DFT results

compound  space group  case  theory  remark  result  lab value
MoO₄W  -  sheet  PBE0@PBE  -  electron affinity (EA) 4.64 eV  -
VTaSi2  Pmm2  -  MACE-MPA-0 (machine-learned potential)  doubtful: it relaxed to a cell whose proportions differ from the given one's by over 8%; without LO-TO splitting  top zone-centre optical mode 344 cm-1  -
rocksalt SSr  -  -  GGA-PBEsol  -  average volume per atom 26.7 Å³/atom  volume = 27.14 Å³/atom (diffraction)
Ge₂Li₂O₅  Ccc2  fixed Li₂Si₂O₅ cell  HSE06@PBE  -  computed direct band gap 5.624 eV  -